Task: estimate the r2SCAN+D3(BJ) result for IrPO2F6 in Cmmm.
Answer: net spin moment 0.20 Bohr magnetons per atom

Q: What does PBEsol give for Cd2KGe2As3 in R-3m?
A: The density of states N(E) averaged over approximately EF ± 0.2 eV is 0.272 states/eV per atom.

Q: What does PBEsol give for FeTiN in P4/nmm (magnetic moments in a 90° spiral)?
A: The density of states N(E) averaged over approximately EF ± 0.4 eV is 0.773 states/eV per atom, the maximum local spin moment is 1.734 μB and the energy difference E − E(ferromagnetic start) is 130.6 meV per Fe atom.

Q: What does BLYP give for Au2Rb2SeS5 in C2?
A: The mh* (harmonic average over directions) is 1.551 m₀.

Q: What does r²SCAN give for Al3CoW2 in R-3m (-1.5% biaxial strain parallel to (0001))?
A: The out-of-plane strain ε⊥ for the (0001) orientation is 0.757 %.

Task: estimate the PET-OMat-S (machine-learned potential) result for Cr8Ni in I4/mmm.
Answer: bulk modulus B0 210 GPa

Q: What does PBEsol give for SnCoPt in C2/m (using the PtCoGa cell parameters)?
A: The computed band-gap energy is 0.00 eV.

Q: What does SevenNet-l3i5 (machine-learned potential) give for PdSrF6 in R-3?
A: The volume is 16.0 Å3/atom.

Q: What does r²SCAN give for SnY4Mg3 in R-3m (-2.4% [11-20] uniaxial strain, lateral dimensions fixed)?
A: The density of states N(E) averaged over approximately EF ± 0.2 eV is 0.670 states/eV per atom, the strain energy per atom is 5.283 meV per atom and the uniaxial stress σ (positive in tension) is -2.712 GPa.

Q: What does vdW-DF2 give for Sn3Au3AgIn2 in P3m1 (remark: doubtful)?
A: The density of states N(E) averaged over approximately EF ± 0.2 eV is 0.317 states/eV per atom.

Task: estimate the HSE06 result for ScGe2SbTe5 in P3m1 (pressure: 1 GPa).
Answer: computed band-gap energy 0.60 eV

Q: What does HSE06 give for SrB2S4 in R-3 (+3% biaxial strain parallel to (0001))?
A: The out-of-plane strain ε⊥ for the (0001) orientation is -2.082 %.

Task: estimate the r²SCAN result for CoIr9Ru2 in P4/mmm (-1.2% biaxial strain parallel to (001)) (remark: doubtful).
Answer: maximum local spin moment 2.028 μB

Q: What does SevenNet-0 (machine-learned potential) give for BiNaSTe in R3m?
A: The volume is 28.9 Å3/atom.

Q: What does MACE-MPA-0 (machine-learned potential) give for YScAsSb in R3m?
A: The elastic constant C44 is 54.23 GPa, the νH is 0.246, the longitudinal wave speed cL in a polycrystal is 4.806 km/s, the polycrystalline shear wave velocity is 2.788 km/s and the θD from elastic constants is 314.6 K.

Task: estimate the PBEsol result for BeLiNaGeSe4 in I-4.
Answer: volume 22.7 Å3/atom

Q: What does PET-OMat-S (machine-learned potential) give for SnAu2Mn in Fm-3m?
A: The heat of formation is -0.06 eV/atom.

Task: estimate the LDA+U result for hexagonal MnRb2F6 (ferromagnetic (0001) planes stacked antiferromagnetically).
Answer: net spin moment 0.00 Bohr magnetons per atom

Q: What does GW (G0W0 from r2SCAN) give for ScCa2O3F in P4/nmm (using the Sr2ScO3F cell parameters)?
A: The computed direct band gap is 4.941 eV.

Q: What does EAM (force field) give for Al8Ta in I4/mmm?
A: The volume is 16.4 Å3/atom.

Task: estimate the r²SCAN result for Ga2Ti5N3 in R-3m (pressure: 6 GPa).
Answer: volume 11.9 Å3/atom

Task: estimate the HSE06 result for Ge2AlTaO6 in R-3 (R-3 order with 0% unlike pairs).
Answer: computed band-gap energy 1.95 eV

Q: What does r²SCAN give for Zn2CuMgSe4 in I-42m (-1% [100] uniaxial strain)?
A: The strain energy per atom is 0.184 meV per atom and the uniaxial stress σ (positive in tension) is -0.159 GPa.

Task: estimate the CHGNet 0.3.0 (machine-learned potential) result for Li3N in Pm-3m.
Answer: volume 15.2 Å3/atom
Measurements on Li3N (P6/mmm) find a volume of 11.36 Å³/atom (diffraction).

Q: What does MS0 give for Pd4AuSc in F-43m?
A: The heat of formation is -0.54 eV/atom.

Q: What does HSE06+D3 give for InHgTeI in P3m1 (+1.6% biaxial strain parallel to (0001))?
A: The me* is 0.14 m₀.

Task: estimate the WC result for SrMoS3 in Pm-3m (at 6 GPa).
Answer: density of states N(E) averaged over approximately EF ± 0.2 eV 0.466 states/eV per atom

Task: estimate the HSE12s result for half-Heusler ErNiSb in F-43m (+1% biaxial strain in the (110) plane).
Answer: computed band-gap energy 0.00 eV

Task: estimate the PBEsol+DMFT result for VCo2Pb in Fm-3m.
Answer: maximum long-time d-shell magnetic moment in the paramagnetic phase 0.833 μB, max. d-shell μ_inst 2.040 μB and m*/m_band 2.123

Task: estimate the HSE06 result for MoRu3Ni2 in Amm2 (remark: doubtful: the k-mesh, or the interpolation on it, may be too coarse).
Answer: density of states N(E) averaged over approximately EF ± 0.2 eV 0.702 states/eV per atom

Task: estimate the PET-OMAD-S (machine-learned potential) result for Ga2CuBa in Cmcm.
Answer: bulk modulus B0 49 GPa

Task: estimate the r2SCAN+rVV10 result for Ge3Si2C3 in P-6m2.
Answer: heat of formation 1.19 eV/atom